First-principles data

[HSE06] MgZnO2 (Pmmn), +3% biaxial strain in the (100) plane: calculated bandgap = 3.88 eV [experiment: MgZnO2 (alloy, P63mc): band gap = 4.5 eV (film)]
[r²SCANh] Lu2S2Te (P-3m1): calculated bandgap = 2.38 eV